* tetragonal Ti2Ag2CoCuAl2 (space group P-4m2): DFT (LDA) volume 14.0 Å^3/atom
* rock-salt SnTe (space group Fm-3m): HSE12 volume 31.9 Å^3/atom; vs observed: volume = 31.55 Å³/atom (diffraction)
* monoclinic C14H24N2NiO15P4 (space group C2/c), external pressure of 4 GPa: r2SCAN+rVV10 volume 8.1 Å^3/atom; vs observed: C14H24N2NiO15P4 (C2/c) at ambient pressure: volume = 9.56 Å³/atom (293 K, diffraction)
* monoclinic NiSn2Bi (space group P21/m): PET-OMat-S (machine-learned potential) (remark: doubtful) volume 23.1 Å^3/atom